DFT results

Compound	Symmetry	Case	Theory	Remark	Result	observed
Ag3PSe4	Pmn21	Cu dopant on a P site, 1/4 substitution	HSE06	-	calculated widest gap near the Fermi level 1.042 eV; calculated gap between filled and empty levels 0.000 eV	-
ThCaLi2Te4	P2/m	neutral Li-site vacancy (site 1 of 2), simulation box of 32 atoms	HSE06	-	calculated widest gap near the Fermi level 1.549 eV; calculated gap between filled and empty levels 0.000 eV	-
wolframite WNiO4	-	-	vdW-DF-cx	not the ground state	calculated widest gap near the Fermi level 0.484 eV; calculated gap between filled and empty levels 0.484 eV	optical gap = 3.0 eV (from a Tauc plot that assumes an indirect gap, at room temperature, by optical absorption, on a platelet of compacted powder)
SiO2	I-42d	Cd dopant on a Si site, 1/16 substitution	r2SCAN+rVV10	-	calculated widest gap near the Fermi level 5.034 eV; calculated gap between filled and empty levels 0.000 eV	undoped SiO2 (phase not stated): band gap = 9.0 eV (indirect)
Bi2ScS4Br	C2/m	-	DD-r2SCANH	-	calculated widest gap near the Fermi level 2.957 eV; calculated gap between filled and empty levels 2.957 eV	-
Zn2Hg4Se3Te3	Pm	-	B3PW91	-	calculated widest gap near the Fermi level 0.201 eV; calculated gap between filled and empty levels 0.201 eV	-
tetragonal WO3	P4/ncc	-	CAM-B3LYP	-	calculated widest gap near the Fermi level 5.020 eV; calculated gap between filled and empty levels 5.020 eV	WO3 (monoclinic, P21/c): band gap = 2.79 eV (powder, sheet-like crystals with predominant {002} facets)
rhombohedral FeBiO3	R3c	vanadium dopant on a Bi site, 1/8 substitution	DD-RSH-CAM	doubtful	calculated widest gap near the Fermi level 3.731 eV	-
ζ-Nb2O5	-	vanadium dopant on a Nb site, dopant: V, 5%	DD-r2SCANH	-	calculated widest gap near the Fermi level 4.198 eV; calculated gap between filled and empty levels 4.198 eV	undoped Nb2O5 (phase not stated): band gap = 3.4 eV (approximate)
Mo2S2SeTe	R3m	-	mTASK	-	calculated widest gap near the Fermi level 0.624 eV; calculated gap between filled and empty levels 0.624 eV	-
GeBrAt	P3m1	I dopant on an At site, 1/9 substitution	r2SCAN+rVV10	-	calculated widest gap near the Fermi level 2.025 eV; calculated gap between filled and empty levels 2.025 eV	-
Na2CsSbSe4	I-42m	-	B3PW91	-	calculated widest gap near the Fermi level 3.034 eV; calculated gap between filled and empty levels 3.034 eV	-